Within GW (G0W0@PBE), antifluorite Li2Te [Fm-3m] is found to have a calculated direct band gap of 4.527 eV.

As measured, GaN (P63mc) has a band gap of 3.44 eV (wurtzite, 300 K). Within DFT (LDA), gallium nitride is found to have a calculated direct band gap of 1.949 eV.

Within DFT-PBE, ZrGeSi₄N₈ [F4̄3m, cubic] is found to have a calculated direct band gap of 2.907 eV.

Experimentally, MgSiO3 (enstatite, Pbca) has a band gap of 8.8 eV (300 K, normal-incidence specular reflectance). LiNbO3-type magnesium metasilicate was studied in GW (G0W0@PBE), where its calculated direct band gap equals 7.802 eV.

Ga₂InSc₃N₆ [P3m1, trigonal] (-3.6% biaxial strain in the (0001) plane, other dimensions held) was studied in r²SCANh, where its calculated direct band gap equals 2.450 eV.

Experiment gives MgGeN2 (Pna21) a band gap of 4.28 eV (film, optical transmittance). Within hybrid DFT (HSE06), magnesium germanium nitride [P3m1, trigonal] is found to have a calculated direct band gap of 1.260 eV.

GaB₄As₅ [Imm2, orthorhombic] (at 0.5 GPa) was studied in DFT-PBEsol, where its calculated direct band gap equals 0.373 eV.

Experimentally, unstrained PbF2 (cubic, Fm-3m) has a band gap of 5.0 eV. Within DFT-PBEsol, alpha-lead(II) fluoride (+1.2% biaxial strain in the (001) plane) is found to have a calculated direct band gap of 4.455 eV.